Computed values

compound  symmetry  case  theory  remark  result  experiment
CaZnTe2  P-31m, no. 162  -  AM05  -  highest phonon frequency at q = 0 for the cell used in the calculation 238.2 cm-1  -
ordered AlP0.25As0.75  P-4m2, no. 115  -  PBEsol+D3(BJ)  -  polycrystalline shear wave velocity 3.431 km/s; ΘD (elastic) 407.9 K  -
CaLaAgGa  F-43m, no. 216  lattice fixed to that of CaLaCuGa  PBEsol  without LO-TO splitting  top zone-centre optical mode 186 cm-1  -
Ge2BiSbTe5  Cm  -  PET-MAD-S 1.6 (machine-learned potential)  -  lowest optical phonon frequency at Γ (imaginary shown as negative) -77.96 cm-1  -
Mo3Au2  I4/mmm, no. 139  -  PBEsol  -  density of states within about 0.2 eV of the Fermi energy 0.827 states/eV per atom  -
NaInSTe  Cc, no. 9  -  r2SCAN  -  heat of formation -0.9 eV per atom  -
ordered ZnS0.5Te0.5  I-42d, no. 122  -  DSH  -  computed energy band gap 2.9 eV  ZnS0.5Te0.5 (alloy): band gap = 2.36 eV
Rb2MnCl5Br  I4mm, no. 107  -  MACE-MPA-0 (machine-learned potential)  -  mean atomic volume 30 Å^3/atom  -
ZnSc2ZrN4  I-4  -  PBEsol0  -  mean atomic volume 14 Å^3/atom  -
RuPt2  C2/m, no. 12  -  r2SCAN  -  density of states within about 0.4 eV of the Fermi energy 1.270 states/eV per atom  -
ordered Ga0.2Sc0.8N  I4/m, no. 87  -  SevenNet-l3i5 (machine-learned potential)  -  compression modulus 205 GPa  -
TiSnPtS6  R3  +1.2% biaxial strain in the (0001) plane  rVV10  doubtful: the cells may differ in a second way, such as a distortion that only some of them made, so their differences needn't come from the stated change  total energy per atom referenced to zero strain 2.610 meV/atom  -
KAlTe2  C2/c, no. 15  -  mBEEF  -  mean atomic volume 39 Å^3/atom  -
Tl3Cd2Cl7  I4/mmm  -  HSE06  -  calculated density 5.017 g/cm^3; average nearest-neighbor distance 2.773 Å; lattice parameter a 5.244 Å; lattice parameter c 26.14 Å; mean first-shell distance at the Tl site 3.585 Å  -
MgYIr4  F-43m  -  HSE12s  -  lowest optical phonon frequency at Γ (imaginary shown as negative) -42.06 cm-1  -
YScInGa  F-43m, no. 216  -  SOGGA  -  heat of formation -0.5 eV per atom  -
TiNbN2  I41/amd, no. 141  -  MS1  -  heat of formation -1.4 eV per atom  -
Ge3Pb3C2  Pmm2, no. 25  -  HISS  without LO-TO splitting  top zone-centre optical mode 721 cm-1  -
ordered In0.75Ga0.25P0.5Sb0.5  C2, no. 5  +3% biaxial (100) strain at constant perpendicular cell length  HSE06  -  computed smallest direct gap 0.374 eV; total energy per atom referenced to zero strain 19.41 meV/atom; average in-plane stress (σxx + σyy)/2 (tensile > 0) 3.411 GPa  -
ordered In0.5Al0.5MoO4  P-3m1, no. 164  -  PBEsol  -  computed smallest direct gap 3.199 eV  -
ordered YCuSnSe2.5S0.5  P1, no. 1  -  r2SCAN  -  compression modulus 38 GPa  -
MgPt2In  Fm-3m  -  HSE06  -  computed energy band gap 0.0 eV  -
NaHS  I4/m, no. 87  -  r2SCAN  -  mean atomic volume 17 Å^3/atom  -
paratellurite (TeO2)  -  (110) biaxial strain, ε = -3%  r2SCAN+D3(BJ)  -  mean atomic volume 14 Å^3/atom  unstrained TeO2 (P41212): volume = 14.70 Å³/atom (diffraction)
WMoSiGe3  Cm  +1% uniaxial strain along [100], other dimensions held  PBEsol  -  lowest optical phonon frequency at Γ (imaginary shown as negative) 122.7 cm-1  -
MnAgZnIn  P4mm, no. 99  -2.25% [110] uniaxial strain  PBEsol+DMFT  -  largest paramagnetic-state d-shell local moment at long times 3.288 μ_B; largest unscreened (instantaneous) d-shell local moment 3.464 μ_B  -
Ca3Pt2Au  P4/mmm, no. 123  -  MACE-MPA-0 (machine-learned potential)  -  VRH shear modulus G 25.23 GPa; Young's modulus (Voigt–Reuss–Hill average) 66.61 GPa; C11 87.87 GPa; C12 51.49 GPa; C13 48.65 GPa; C33 83.33 GPa  -
Y3HfZr2P6  C2/m, no. 12  -  PBEsol  -  mean atomic volume 20 Å^3/atom  -
CrAl3  I4/mmm, no. 139  -  LDA  not the ground state  computed energy band gap 0.0 eV  -
La2MnO4  I4/mmm, no. 139  -  EV93  -  largest single-site spin moment (m_max) 2.798 μ_B  -
YPb2SbO6  C2/m, no. 12  -  LDA  -  mean atomic volume 14 Å^3/atom  YPb2SbO6 (C2/c): volume = 14.33 Å³/atom (300 K, diffraction)
CaMnAs  P4/nmm, no. 129  -  HSE06+D3(BJ)  doubtful  C44 45.29 GPa; νH 0.194  -